{"compound": "TiO2", "space_group": "P3221, trigonal", "method": "DFT-HSE06", "calculated minimum direct energy gap [eV]": 5.148, "observed": "TiO2 (anatase, I41/amd): smallest direct gap 3.98 eV (experiment quoted from earlier work)"}
{"compound": "CaAl2SnO6", "space_group": "R32, rhombohedral", "method": "vdW-DF-cx", "calculated minimum direct energy gap [eV]": 1.223}
{"compound": "ScAlO3", "space_group": "R-3c, rhombohedral", "system": "at 10 gigapascals", "method": "PBEsol0", "calculated minimum direct energy gap [eV]": 6.611}
{"compound": "PtTe2", "system": "ultrathin sheet", "method": "MS2", "calculated minimum direct energy gap [eV]": 1.232}
{"compound": "Sn7Si", "space_group": "P3m1", "system": "+0.75% biaxial strain in the (10-10) plane", "method": "PBE0", "remark": "doubtful: the step to a band edge, which was taken from another method's bands, may not hold here", "calculated minimum direct energy gap [eV]": 0.306}
{"compound": "MgCd4Zn3O8", "space_group": "Pm", "system": "+2.4% uniaxial strain along [001]", "method": "HSE06@PBE", "calculated minimum direct energy gap [eV]": 1.762}
{"compound": "GeSe", "system": "ultrathin sheet", "method": "DFT-HSE06", "calculated minimum direct energy gap [eV]": 1.256}
{"compound": "InGaO3", "space_group": "R3c, rhombohedral", "system": "+3% biaxial strain parallel to (0001)", "method": "AM05", "calculated minimum direct energy gap [eV]": 1.376, "observed": "unstrained InGaO3 (β-Ga2O3 type, C2/m): band gap 3.3 eV (approximate)"}
{"compound": "ZnSe", "space_group": "P63mc, hexagonal", "system": "with the lattice vectors of MnSe", "method": "DFT-r2SCAN", "calculated minimum direct energy gap [eV]": 1.376, "observed": "unstrained ZnSe (wurtzite, P63mc): band gap 2.8 eV (300 K, direct)"}
{"compound": "InGaAl2N4", "space_group": "P-4m2, tetragonal", "method": "PBE0@PBE", "calculated minimum direct energy gap [eV]": 3.431}
{"compound": "CaPbS2", "space_group": "R-3m, rhombohedral", "method": "GW (G0W0 from PBE)", "calculated minimum direct energy gap [eV]": 2.451}
{"compound": "Si2GeSn", "space_group": "P-4m2, tetragonal", "method": "HSE06@PBE", "calculated minimum direct energy gap [eV]": 0.804}
{"compound": "WMoS4", "space_group": "P-6m2, hexagonal", "system": "+1% [11-20] uniaxial strain", "method": "DFT-r2SCAN", "calculated minimum direct energy gap [eV]": 1.659, "observed": "unstrained WMoS4 (alloy, P63/mmc): smallest direct gap 1.85 eV (photoluminescence)"}
{"compound": "rutile MnF2", "method": "DFT-PBE", "calculated minimum direct energy gap [eV]": 2.130, "observed": "band gap 9.0 eV (rutile)"}
{"compound": "defect chalcopyrite ZnGa2Se4", "system": "+2% biaxial strain parallel to (001)", "method": "LDA (VWN)", "calculated minimum direct energy gap [eV]": 1.317, "observed": "unstrained ZnGa2Se4 (defect chalcopyrite, I-4): band gap 2.2 eV (298 K, approximate)"}
{"compound": "InGaAlAs3", "space_group": "Pmm2, orthorhombic", "method": "DFT-PBEsol", "calculated minimum direct energy gap [eV]": 0.387}
{"compound": "ZrSi3O8", "space_group": "R3m", "system": "at 1.5 GPa", "method": "GLLB-SC", "calculated minimum direct energy gap [eV]": 8.844}
{"compound": "Mg2ZnO3", "space_group": "P-3m1, trigonal", "system": "-2.4% biaxial strain parallel to (0001)", "method": "GW (G0W0 from PBE)", "calculated minimum direct energy gap [eV]": 5.365}
{"compound": "MoSTe", "space_group": "P-3m1", "system": "-1.5% biaxial strain in the (0001) plane", "method": "DFT-HSE06", "calculated minimum direct energy gap [eV]": 1.797}
{"compound": "AgBiI4", "space_group": "Imma, orthorhombic", "method": "PBE0@PBE", "calculated minimum direct energy gap [eV]": 2.949, "observed": "AgBiI4 (alloy, Fd-3m): smallest direct gap 1.8 eV (film, UV-vis absorption)"}
{"compound": "rock-salt LiF", "method": "GW (G0W0 from PBE)", "calculated minimum direct energy gap [eV]": 13.25, "observed": "band gap 13.7 eV (rock salt, mostly low-temperature values)"}
{"compound": "MgSn5O6", "space_group": "Pm, monoclinic", "system": "at 5 gigapascals", "method": "HSE06@PBE", "calculated minimum direct energy gap [eV]": 1.527}
{"compound": "PbSiO4", "space_group": "I-4m2, tetragonal", "system": "with the lattice vectors of GeSiO4", "method": "PBE0@PBE", "calculated minimum direct energy gap [eV]": 5.354}
{"compound": "GeSc4Te7", "space_group": "P-3m1, trigonal", "method": "rev-vdW-DF2", "calculated minimum direct energy gap [eV]": 1.001}
{"compound": "Hf3Ge3N8", "space_group": "R3", "method": "PBE0@PBE", "calculated minimum direct energy gap [eV]": 3.038}
{"compound": "YGa2AlN4", "space_group": "Pm", "method": "DFT-PBEsol", "calculated minimum direct energy gap [eV]": 1.968}
{"compound": "HfSn2S4Se2", "system": "ultrathin sheet", "method": "HSE06@PBE", "calculated minimum direct energy gap [eV]": 1.944}
{"compound": "BeZn3S4", "space_group": "P3m1, trigonal", "system": "biaxially strained by +2% in the (11-20) plane, cell otherwise fixed", "method": "PBEsol+D3", "calculated minimum direct energy gap [eV]": 2.219}
{"compound": "Al4PAs3", "space_group": "Cm, monoclinic", "method": "GW (G0W0 from PBE)", "calculated minimum direct energy gap [eV]": 2.559}
{"compound": "B2NP", "space_group": "R3m, rhombohedral", "system": "-1% biaxial strain parallel to (0001)", "method": "HSE03", "calculated minimum direct energy gap [eV]": 2.119}
{"compound": "monoclinic KO3Cl", "system": "+2.25% shear deformation between [100] and [010]", "method": "RPBE", "calculated minimum direct energy gap [eV]": 5.539, "observed": "unstrained KO3Cl (P21/m): band gap 8.0 eV (reflection and photoemission yield spectra)"}
{"compound": "K3TaO8", "space_group": "I-42m, tetragonal", "system": "+1.6% biaxial strain parallel to (001)", "method": "PBE0@PBE", "calculated minimum direct energy gap [eV]": 6.479}